{"compound": "rhombohedral Al2In3As5", "space_group": "R3m, No. 160", "system": "Pb_In (site 2 of 3), site fraction 1/12", "method": "LDA", "remark": "doubtful: it includes the strain energy of another functional's geometry", "substitution energy [eV]": 1.33}
{"compound": "orthorhombic ReMoSe4", "space_group": "Pmma, No. 51", "system": "freestanding sheet, 1L nanosheet", "method": "LDA", "E_vac − EF [eV]": 4.60}
{"compound": "hexagonal zinc telluride(11-20)", "space_group": "P6_3mc, No. 186", "system": "film 8.7 angstroms in thickness", "method": "PBEsol", "calculated band gap [eV]": 1.97, "measured": "ZnTe (P63mc): optical gap 3.13 eV (nanostructure, 1.5 nm, (11-20) face, UV-Vis absorption)"}
{"compound": "triclinic FeCaP2O7", "space_group": "P-1, No. 2", "system": "As_P (site 1 of 2), site fraction 1/8", "method": "PBEsol", "lattice constant a [Å]": 6.466, "cell parameter along the b axis [Å]": 6.504, "c lattice constant [Å]": 6.600, "average of the 4 shortest interatomic distances from the doping site [Å]": 1.701, "volumetric strain based on volume per atom [%]": 1.185}
{"compound": "rhombohedral ZnMgSi2O6", "space_group": "R3, No. 146", "method": "LDA", "remark": "doubtful: it includes the strain energy of another functional's geometry", "E_form [eV atom⁻¹]": -2.86}
{"compound": "α-tin(II) oxide", "space_group": "P4/nmm, No. 129", "system": "freestanding sheet, 2-layer slab", "method": "vdW-DF-C09", "electron affinity χ [eV]": 3.45, "measured": "SnO (P4/nmm): electron affinity 3.8 eV (printed film about 4 nm thick, UPS)"}
{"compound": "Ni2In3", "space_group": "P-3m1", "system": "(0001) surface, 5.3 Å film", "method": "PBEsol", "average nearest-neighbor distance [Å]": 2.653, "height difference between the highest and lowest nuclei in the film [Å]": 3.696, "min. internuclear distance [Å]": 2.643}
{"compound": "indium monobismuthide", "system": "thin (110)-oriented layer, thickness: approx. 10 Å", "method": "PBE", "ionisation energy [eV]": 4.14}
{"compound": "ε-Cu3Sn", "space_group": "Pmmn", "system": "(100) surface, 8.5 Å film", "method": "PBEsol", "E_vac − EF [eV]": 4.65}
{"compound": "zinc-blende mercury(II) selenide(1 1 0)", "system": "film 6.5 angstroms in thickness", "method": "PBEsol+D3", "ionisation energy [eV]": 5.21, "measured": "HgSe (F-43m): ionisation energy 5.8 eV (photoelectric threshold)"}
{"compound": "tetragonal SnCdNa2S4(0 0 1)", "space_group": "I-42m, No. 121", "system": "film 16.4 angstroms in thickness", "method": "PBE", "remark": "doubtful: it includes the strain energy of another functional's geometry", "γ_surf [J m⁻²]": 0.66}
{"compound": "CoCrS2Br2", "space_group": "Pmm2", "system": "sheet, 1 layer", "method": "LDA", "calculated band gap [eV]": 0.00}